Computed values

Q: What does vdW-DF-C09 give for orthorhombic ordered Sn₀.₅Si₀.₅O₂ (Pmn2₁, No. 31) (+1% biaxial strain parallel to (001))?
A: The volume is 10.2 Å³/atom.

Task: estimate the DFT-PBEsol result for rhombohedral In₄NPAs₂ (R3m, No. 160).
Answer: volume 24.1 Å³/atom

Q: What does PET-MAD-S 1.6 (machine-learned potential) give for trigonal VInC₂ (P3m1, No. 156) (uniaxial [0001] strain of -1%)?
A: The volume is 13.7 Å³/atom.

Q: What does PBE+U give for ScCu2GaO4 (P-3m1) (+1.6% uniaxial strain along [0001])?
A: The volume is 12.4 Å³/atom.

Q: What does DFT-PBE give for monoclinic Ga₂In₂NAs₃ (Pm, No. 6) (-0.5% biaxial strain parallel to (100))?
A: The volume is 22.6 Å³/atom.

Task: estimate the PBE+D3(BJ) result for monoclinic Pt₃TiSSe₇ (Pm, No. 6) (remark: doubtful: it relaxed to a cell whose proportions differ from the given one's by over 8%).
Answer: volume 20.1 Å³/atom

Q: What does SevenNet-l3i5 (machine-learned potential) give for orthorhombic Cu₂CsCl₃ (Cmcm, No. 63) (+1.5% biaxial strain parallel to (001))?
A: The volume is 27.8 Å³/atom.
Measurements on unstrained Cu2CsCl3 (Cmcm) find a volume of 26.35 Å³/atom (diffraction).

Q: What does PBE+D3(BJ) give for Hf2ZrSe4Te2 (C2/m)?
A: The volume is 26.0 Å³/atom.

Task: estimate the DFT-PBE result for tetragonal Nb₂CN (P4/mmm, No. 123).
Answer: volume 11.1 Å³/atom

Q: What does PET-OMAD-S (machine-learned potential) give for IrCoSi2 (P21)?
A: The volume is 12.0 Å³/atom.

Task: estimate the PW91 result for rhombohedral GaInSc₂O₆ (R3, No. 146) (+1.5% biaxial strain parallel to (0001)).
Answer: volume 12.0 Å³/atom

Q: What does revTPSS give for cubic perovskite lead metastannate (Pm3̄m, No. 221)?
A: The volume is 13.8 Å³/atom.
In the lab, PbSnO3 (Fd-3m) shows a volume of 15.39 Å³/atom (diffraction).

Task: estimate the PET-OMat-S (machine-learned potential) result for rhombohedral ordered Hf₀.₄Zr₀.₆C (R3̄m, No. 166).
Answer: volume 12.8 Å³/atom

Q: What does DFT-PBE give for NaGe3P3 (Pmc21) (-3% biaxial strain in the (001) plane)?
A: The volume is 22.7 Å³/atom.
In the lab, unstrained NaGe3P3 (Pmc21) shows a volume of 22.51 Å³/atom (93 K, diffraction).

Q: What does DFT-PBEsol give for monoclinic Pb₃CGe₂ (Cm, No. 8)?
A: The volume is 26.9 Å³/atom.

Task: estimate the PET-MAD-S 1.6 (machine-learned potential) result for SnSi7 (Pm) (-1.5% biaxial strain in the (001) plane).
Answer: volume 21.4 Å³/atom

Q: What does SCAN give for δ-tungsten mononitride (-0.5% biaxial strain parallel to (112̄0))?
A: The volume is 10.0 Å³/atom.
As measured, unstrained WN (P-6m2) has a volume of 10.23 Å³/atom (diffraction).

Task: estimate the DFT-PBEsol result for orthorhombic ordered Zr₀.₅Ti₀.₅N (Cmmm, No. 65).
Answer: volume 10.6 Å³/atom

Q: What does rigid-ion Morse (force field) give for hexagonal strontium titanate (P6₃/mmc, No. 194) (uniaxial [11̄00] strain of +2%)?
A: The volume is 12.7 Å³/atom.
As measured, unstrained SrTiO3 (Pm-3m) has a volume of 11.91 Å³/atom (diffraction).

Task: estimate the rev-vdW-DF2 result for monoclinic NbInS₂Se₂ (Pm, No. 6) (uniaxial [001] strain of -0.75%).
Answer: volume 24.0 Å³/atom

Task: estimate the MACE-MPA-0 (machine-learned potential) result for orthorhombic TiHfCo₄Ge₄ (Cmmm, No. 65).
Answer: volume 14.4 Å³/atom

Task: estimate the PET-OMAD-S (machine-learned potential) result for orthorhombic AlAg₆Sb (Pmm2, No. 25).
Answer: volume 17.4 Å³/atom

Task: estimate the revPBE result for tetragonal tin dioxide (P4₂/nmc, No. 137).
Answer: volume 12.2 Å³/atom
Measurements on SnO2 (P42/mnm) find a volume of 11.97 Å³/atom (diffraction).

Q: What does MACE-MPA-0 (machine-learned potential) give for Zn2SiGeN4 (Pc) (-1% biaxial strain in the (001) plane)?
A: The volume is 11.1 Å³/atom.